First-principles data

According to HSE06+D3, SrZnAsI (R3̄m, #166) has a calculated VBM–CBM gap of 1.27 eV.
According to hybrid DFT (HSE06), Rh₂Co₃Ni (C2/m, #12) has a calculated VBM–CBM gap of 0.00 eV.
At the DD-RSH-CAM level, CsBiTe₂ (R3̄m, #166) shows a calculated VBM–CBM gap of 1.56 eV.
According to r2SCAN+rVV10, HgPb3STe3 (R3m) has a calculated VBM–CBM gap of 0.59 eV.
At the hybrid DFT (HSE06) level, Ca2SnTe3 (Immm) shows a calculated VBM–CBM gap of 1.54 eV.
According to optB88-vdW, BaZnBiBr (R-3m) has a calculated VBM–CBM gap of 0.00 eV.
At the M06-SX level, NaSr2LaSe4 (P2/m) (-1% biaxial strain in the (001) plane) shows a calculated VBM–CBM gap of 2.44 eV.
At the r2SCAN0 level, SrCa₄CdSe₆ (C2/m, #12) ((010)-plane biaxial strain: -2.4%) shows a calculated VBM–CBM gap of 3.97 eV.
At the GW (G₀W₀@HSE06) level, B₄PAsSb₂ (R3m, #160) shows a calculated VBM–CBM gap of 1.27 eV.
According to HISS, WTlOI4 (C2/m) has a calculated VBM–CBM gap of 0.00 eV.
At the M06-SX level, cubic perovskite MgTlF₃ (external pressure of 8 GPa) shows a calculated VBM–CBM gap of 5.25 eV.
At the hybrid DFT (HSE06) level, K₂CdSnS₄ (I4̄2m, #121) (external pressure of 6 GPa) shows a calculated VBM–CBM gap of 3.39 eV. Experiment gives K2CdSnS4 (monoclinic) at ambient pressure a band gap of 2.2 eV.
According to TPSSh, Cu₃VSe₃Te (R3m, #160) has a calculated VBM–CBM gap of 1.37 eV.
According to AK13, SnSi₅ (Imm2, #44) (-3% strain applied along the [001] axis) has a calculated VBM–CBM gap of 1.02 eV.
According to HISS, Gd3As2Bi (P-3m1) has a calculated VBM–CBM gap of 0.00 eV.
According to HISS, CoSn₂ (I4/mcm, #140) has a calculated VBM–CBM gap of 0.00 eV.
At the hybrid DFT (HSE06) level, MnFeNiGa (F4̄3m, #216) (external pressure of 5 GPa) shows a calculated VBM–CBM gap of 0.00 eV.
According to optB86b-vdW, NaNiTiS₄ (Cm, #8) (external pressure of 2.5 GPa) has a calculated VBM–CBM gap of 0.00 eV.
At the AM05 level, BaAuSn (P6̄m2, #187) shows a calculated VBM–CBM gap of 0.00 eV.
According to HISS+SOC, wurtzite CdS (P6₃mc, #186) has a calculated VBM–CBM gap of 2.68 eV. When it is measured, the band gap is 2.42 eV (wurtzite, at Γ).
According to DFT-LDA, Mg₄Al (Immm, #71) has a calculated VBM–CBM gap of 0.00 eV.
At the DFT (r2SCAN) level, MoZn₆ (Fm3̄m, #225) shows a calculated VBM–CBM gap of 0.00 eV.
According to HSE03, ScTi₂Nb₃Mo₃Ga₃ (Cmm2, #35) has a calculated VBM–CBM gap of 0.00 eV.
At the r2SCAN+D3(BJ) level, TiPtSe₃Te (P3m1, #156) shows a calculated VBM–CBM gap of 0.00 eV.
At the r2SCAN0 level, δ-GaSe (P63mc) shows a calculated VBM–CBM gap of 2.74 eV. Measurements on GaSe (P63mc) find a band gap of 3.5 eV (film, 1 layer, 77 K, scanning tunnelling spectroscopy).
At the hybrid DFT (HSE06) level, InGaAsP (Cc, #9) shows a calculated VBM–CBM gap of 1.30 eV.
At the hybrid DFT (HSE06) level, ZrGaAl (Pmma) shows a calculated VBM–CBM gap of 0.00 eV.
According to DFT (PBEsol), VCu (P4/nmm, #129) (external pressure of 16 GPa) has a calculated VBM–CBM gap of 0.00 eV.
According to hybrid DFT (HSE06), Sc₂TiPd₃ (Cmmm, #65) has a calculated VBM–CBM gap of 0.00 eV.
According to mTASK, Sr₂AuN (R3m, #160) has a calculated VBM–CBM gap of 1.42 eV.
At the hybrid DFT (HSE06) level, Ga₂S₂Se (Imm2, #44) shows a calculated VBM–CBM gap of 1.70 eV.
According to DD-r2SCANH+SOC, MgZnGeO₄ (Imma, #74) has a calculated VBM–CBM gap of 5.58 eV.